Calculations on Ca3 F2 N2 Sr1 (space group Pmmn) with HSE06 yield a volume of 16.9 Å³ per atom.
With r²SCAN, we obtain for Ac2Ni2Ga (space group Immm) a volume of 22.8 Å³ per atom.
With r²SCAN, we obtain for Cu2 Mg5 Te16 Zn10 (space group I4̄2m) a volume of 29.1 Å³ per atom.
With r²SCAN, we obtain for V2W4O17 (space group P2/m) a volume of 14.1 Å³ per atom.
Calculations on Ga1 Ni1 Sn1 (space group R3̄m) with PBEsol yield a volume of 17.1 Å³ per atom.
With r²SCAN, we obtain for Ba3O2(O2) (space group I4/mmm) a volume of 19.7 Å³ per atom.
With r²SCAN, we obtain for F12 Li1 Mg4 Rh1 (space group I4₁md) a volume of 10.9 Å³ per atom.
Calculations on F6 Ga1 Ta1 (space group P1) with r²SCAN yield a volume of 15.9 Å³ per atom.
With r²SCAN, we obtain for Al1 C1 Co2 (space group P4/mmm) a volume of 10.2 Å³ per atom.
Calculations on Ba1 O8 Y5 (space group Pmn2₁) with r²SCAN yield a volume of 14.5 Å³ per atom.
Calculations on Co2 N1 Ta4 (space group Fd3̄m) with r²SCAN yield a volume of 13.8 Å³ per atom.
With r²SCANh, we obtain for Cd7 Cu1 Ga1 Mg23 O32 (space group Cm) a volume of 12.6 Å³ per atom.
With r²SCAN, we obtain for Li2 Os1 Si1 Sr1 (space group P4/nmm) a volume of 22.7 Å³ per atom.
With r²SCAN, we obtain for C8 Cu1 Ta7 (space group Fm3̄m) (spin-unpolarized) a volume of 11.1 Å³ per atom.
Calculations on As2 Cs1 O1 Ti2 (space group Pmmn) with r²SCAN yield a volume of 27.9 Å³ per atom.
Calculations on Ba6Cr5VO24 (space group P21/m) with r²SCAN+U yield a volume of 15.5 Å³ per atom.
With r²SCAN, we obtain for Al1 O4 V1 (space group R3̄) a volume of 12.1 Å³ per atom.
With r²SCAN+rVV10, we obtain for Bi1 Li1 S2 (space group Fd3̄m) a volume of 21.3 Å³ per atom.
Calculations on Co3Ir5 (space group C2/c) with r²SCAN yield a volume of 13.1 Å³ per atom.
Calculations on zinc-blende InAs (space group F4̄3m) with HSEsol yield a volume of 27.7 Å³ per atom. Experiment gives InAs (F-43m) a volume of 27.79 Å³/atom (diffraction).
With r²SCAN, we obtain for Ta₂AlC MAX phase (space group P6₃/mmc) a volume of 14.3 Å³ per atom.
Calculations on C4 Cr4 La1 (space group I4/m) with r²SCAN yield a volume of 11.6 Å³ per atom.
With r²SCAN+rVV10, we obtain for Cl7 K3 Mg2 (space group I4/mmm) a volume of 25.5 Å³ per atom.
Calculations on Lu2Hf3 (space group P21/m) with r²SCAN yield a volume of 24.4 Å³ per atom.
Calculations on Al2 Ge1 Ti1 (space group I4/mmm) with r²SCAN yield a volume of 15.5 Å³ per atom.
With r²SCAN, we obtain for CoCuGa2 (space group Fm-3m) a volume of 12.4 Å³ per atom.
With r²SCAN, we obtain for C7 Sc2 Ti6 (space group C2/m) a volume of 11.5 Å³ per atom.
Calculations on Cu7 Ni1 O4 (space group R3̄m) with r²SCAN yield a volume of 12.5 Å³ per atom.
With r²SCAN, we obtain for Hf2Sn (space group Pnma) a volume of 21.5 Å³ per atom.
With r²SCAN, we obtain for Hf6Hg4C5 (space group P-3m1) a volume of 15.9 Å³ per atom.
With r²SCAN, we obtain for Al1 Cu1 Se4 Si1 (space group I4̄) a volume of 23.2 Å³ per atom.
Calculations on Be2B7N7Te2 (space group P3) with r²SCAN yield a volume of 12.7 Å³ per atom.